In the lab, Cu2SiTe3 (cubic) shows a density of 5.47 g/cm³ (possibly tetragonal). With HSE, we obtain for Cu2SiTe3 in Cc, no. 9 a computed least direct gap of 1.06 eV, a density of 5.66 g/cm³ and an energy above competing phases of -5 meV/atom. With HSE, we obtain for Li2MgH4 in Pbam, no. 55 a computed least direct gap of 5.20 eV. Calculations on antiperovskite Y3TlC in Pm-3m, no. 221 with r²SCAN yield a root-mean-square Fermi velocity of 2.52 10⁵ m/s, a plasma frequency along a of 0.59 eV, a plasma frequency along b of 0.59 eV and a plasma frequency along c of 0.59 eV. With HSE, we obtain for Zn2SiS4 in I-42m, no. 121 a computed least direct gap of 4.28 eV, a density of 3.23 g/cm³ and an energy above competing phases of 18 meV/atom. Calculations on Ti6C4As in Cmcm, no. 63 with linear response in r2SCAN yield an electron-phonon coupling λ of 0.15. Experimentally, CaBe2N2 (I4/mcm) has a volume of 10.64 Å³/atom (diffraction). Calculations on CaBe2N2 in I4/mcm with r2SCAN+rVV10 yield a volume of 10 Å³ per atom. Calculations on La4Ni2InB6 in R-3m with r²SCAN yield a density of 6.86 g/cm³, an energy above competing phases of 21 meV/atom, a cohesive energy of 5.49 eV/atom and a states at Fermi level of 0.31 per eV per atom. Calculations on Ag2CdSiSe2S2 in C2 with G0W0 from r2SCAN, with spin-orbit coupling where it matters, averaged at 300 K, over all directions yield a mean electron mass by G0W0 of 0.187 mₑ. With Boltzmann equation in r2SCAN, we obtain for half-Heusler LiMgSb a share of the lattice thermal conductivity that is tunnelling between modes at 300 K by the Boltzmann equation in r2SCAN of 0.85 %, a ratio of the best direction's lattice thermal conductivity to the worst's at 300 K by the Boltzmann equation in r2SCAN of 1.00, a lattice thermal conductivity in r2SCAN at 300 K in the worst direction of 10.7 W/(m K), a mean width of the phonons, as a share of their frequency, at 300 K by the Boltzmann equation in r2SCAN of 1.59 % and a mean lattice thermal conductivity at 300 K by the Boltzmann equation in r2SCAN of 10.70 W/(m K). Calculations on HfWO4 in I41/amd, no. 141 with r2SCAN+U yield a density of 11.25 g/cm³ and an energy above competing phases of 46 meV/atom. Measurements on Sr3V2O8 (R-3m) find a band gap of 3.45 eV (powder, 295 K, UV-visible diffuse reflectance). With r²SCAN, we obtain for palmierite-type Sr3V2O8 a computed band gap of 4.1 eV. In experiments on CdSe (F-43m), the band gap is 1.7 eV (zincblende, 300 K). Calculations on zinc-blende CdSe with r2SCAN+rVV10 yield a computed least direct gap of 1.02 eV. Calculations on PbBi6O12 in R-3, no. 148 with r2SCAN+rVV10 (remark: the magnetic order is undecided) yield a largest atomic moment of 0.15 μB, a magnetisation of 0.08 T, a size of the spin polarisation at Fermi level of 57 % and a lead of parallel spins over the best other order of 2 meV per magnetic atom. Calculations on BiSc2O2 in I4/mmm, no. 139 with GGA-PBEsol yield a resistivity at 300 K of a square wire 8 nm wide, with spin-orbit coupling of 26.9 μΩ cm. Calculations on CsLiBrCl in P4/nmm, no. 129 with r2SCAN+rVV10 yield a magnetic moment of 0.0 μB per atom. Calculations on SrP in P-62m, no. 189 with HSE yield a computed least direct gap of 1.86 eV. Calculations on Ti5Ge2C3 in R-3m, no. 166 with r²SCAN yield a magnetic moment of 0.0 μB per atom. With HSE06+D3, we obtain for Ba2HfS4 in I4/mmm, no. 139 a magnetic moment of 0.0 μB per atom. With evGW0, we obtain for In2GeTe in I-42d a computed band gap of 0.5 eV. With DD-r2SCANH with spin-orbit coupling, we obtain for PbZrO4 in P2/c, no. 13 a computed band gap of 3.9 eV. Calculations on PTeSe3 in R3m, no. 160 with r2SCAN+rVV10 yield a magnetic moment of 0.0 μB per atom. With r²SCAN, we obtain for CsCl-type LaCd in Pm-3m a density of 6.88 g/cm³, an energy above competing phases of -27 meV/atom, a cohesive energy of 2.88 eV/atom and a states at Fermi level of 0.99 per eV per atom. In experiments on Bi2O3 (monoclinic, P21/c), the formation enthalpy is -574 kJ/mol (298 K). With r2SCAN+rVV10, we obtain for Bi2O3 in P-421c, no. 114 a formation energy of -1.3 eV per atom. With AMSET without the carriers' screening of phonons (r2SCAN's bands fitted to HSE06's, with spin-orbit coupling), we obtain for Pb2Sb2Te4S in P-3m1 a mobility of electrons at 600 K by AMSET of 117 cm²/(V s), a peak power factor with electrons at 600 K by AMSET of 37.8 μW/(cm K²), a Seebeck coefficient with 10¹⁹ electrons per cm³ at 600 K by AMSET of -291 μV/K, a peak figure of merit with electrons at 600 K for an assumed lattice of 0.91, a mobility of electrons at 600 K by AMSET along the second-best axis of 154 cm²/(V s) and a rate at which polar phonons scatter electrons in the pure crystal at 600 K of 71.0 per ps. Calculations on GeSiSe3 in C2/m, no. 12 with HSE yield a computed band gap of 1.6 eV. With r2SCAN+rVV10, we obtain for SnSb2Te3 in P3m1, no. 156 a magnetic moment of 0.0 μB per atom. With r²SCAN, we obtain for M'-YTaO4 in P2/c, no. 13 a lattice thermal conductivity in its best direction at 300 K by the Boltzmann equation in r2SCAN of 7.90 W/(m K). With r2SCAN+rVV10, we obtain for a Ho2FeAl3(11-23) slab in R-3m, no. 166 a surface energy of 1.6 J/m². With r²SCAN, we obtain for Ga8SiO14 in Pmc21, no. 26 a density of 4.66 g/cm³, an energy above competing phases of 91 meV/atom and a cohesive energy of 5.04 eV/atom. Calculations on RbIO2F2 in Pca21 with r2SCAN+rVV10 yield a density of 4.29 g/cm³, an energy above competing phases of -26 meV/atom and a cohesive energy of 3.22 eV/atom. With G0W0 from r2SCAN, we obtain for Be3N2 in Ia-3, no. 206 a computed least direct gap by G0W0, before the exciton of 5.41 eV. Calculations on the (0001) surface of Nb5N6 in P63/mcm with r²SCAN yield a surface energy of 2.3 J/m².